Formula & Symmetry & Case & Functional & Remark & Result & observed \\
\hline
β-GaHO2 & Pmn21 & - & PBE & - & ε(0) 13.6 & - \\
PtRe2RuSi2 & Pmn21 & neutral H in an interstitial position, 24-atom cell, μi = μi(pure element) & vdW-DF2 & doubtful: it includes the strain energy of another functional's geometry & defect formation enthalpy ΔHf 1.42 eV & - \\
AuMn2NiSb2 & R3m & neutral Au on the Ni site, 24 atoms per supercell & PBEsol & - & density of states within about 0.4 eV of the Fermi energy 0.370 states/eV per atom; DOS spin polarization near EF -8.26 %; net spin magnetisation per cell 35.69 Bohr magnetons; maximum local spin moment 3.971 Bohr magnetons & - \\
BFe & Cmcm & (001) surface plane, 4.4 Å thick layer & r²SCAN & - & WF 4.97 eV & BFe (Pnma): work function 3.6 eV \\
MoSe2 & - & P substitutional on Se in a sheet, 7.14% P doping & PBE & - & electron affinity 5.12 eV & - \\
Fe2SSe & P4mm & two-dimensional (2D) nanosheet, 1L nanosheet & LDA & - & density of states within about 0.2 eV of the Fermi energy 0.620 states/eV per atom & - \\
GeSiTi & Fdd2 & (100) surface plane, 6.1 Å thick layer & PBE & - & density of states within about 0.2 eV of the Fermi energy 0.742 states/eV per atom & - \\
Ba2Ge2InMg & Pmm2 & Mn substitutional on Mg, substituted fraction x = 1/4 & MACE-MPA-0 (machine-learned potential) & - & substitution energy E_sub 0.79 eV & - \\
BaMgC2O6 & R-3m & - & PBE & - & volume per atom 12.6 Å^3/atom & volume 12.21 Å³/atom (diffraction) \\
N3Sc2Y & Cmcm & (001) surface plane, 9.3 Å thick layer & r²SCAN & - & γ_surf 1.13 J/m2 & - \\
HfO4Zr & Pmmn & Ta substitutional on Zr, substituted fraction x = 1/8 & MACE-MPA-0+D3(BJ) (machine-learned potential) & - & substitution energy E_sub 1.22 eV & - \\
AlF4K & I-4m2 & (100) surface plane, 18.3 Å thick layer & HSE06@PBE & - & E_vac − E_VBM 10.73 eV & - \\
AgAs2CuS2 & Pmn21 & - & PET-OMat-S (machine-learned potential) & - & volume per atom 21.8 Å^3/atom & - \\
S2W & - & As substitutional on S in a sheet, 7.14% As doping & HSE06 & doubtful & net spin magnetisation per cell 0.500 Bohr magnetons; maximum local spin moment 0.065 Bohr magnetons & - \\
AlInS3 & R3c & - & r²SCAN & - & bulk modulus B 91 GPa & - \\
BrCl5RbTl5 & Pmmm & neutral Br on the Cl site (site 1 of 3), 24-atom cell, μi = μi(pure element) & RPBE & doubtful: it includes the strain energy of another functional's geometry & defect formation enthalpy ΔHf 0.30 eV & - \\
α-Ti & P63/mmc & - & r²SCAN & - & a-axis lattice constant 2.939 Å; c-axis lattice parameter 4.640 Å & a = 2.95, c = 4.681 Å (α (hcp), XRD) \\
C38-type AlGeMn & - & (100) surface plane, 3.8 Å thick layer & LDA & - & density of states within about 0.2 eV of the Fermi energy 0.875 states/eV per atom; DOS spin polarization near EF -26.98 %; maximum local spin moment 2.743 Bohr magnetons & - \\
NiCuAl2 & P4/mmm & Ag substituting for Cu, 25% Ag & PBEsol & - & a-axis lattice constant 2.903 Å; c-axis lattice parameter 6.002 Å; ⟨d⟩ from the doped site to its 8 NNs 2.648 Å; relative change in volume per atom 3.054 % & - \\
BiMgO6Sb & P42nm & - & LDA & doubtful: the gap is so narrow that the bands may be inverted & harmonic mean of the directional hole effective masses 1.482 m_0 & - \\
wurtzite AlP & - & (10-10) surface plane, 10.0 Å thick layer & PBEsol & - & E_vac − E_VBM 5.72 eV & - \\
AlMoTi2 & Fm-3m & (110) surface plane, 8.9 Å thick layer & LDA & - & γ_surf 2.41 J/m2 & - \\
IrO2 & P42/mnm & - & PBE & - & density of states within about 0.4 eV of the Fermi energy 0.467 states/eV per atom & - \\
open-framework Si (Si24) & - & - & PW91 & - & theoretical largest gap near EF 0.515 eV; theoretical energy gap between occupied and unoccupied states 0.515 eV & band gap 1.3 eV (Si24, orthorhombic, direct, approximate value) \\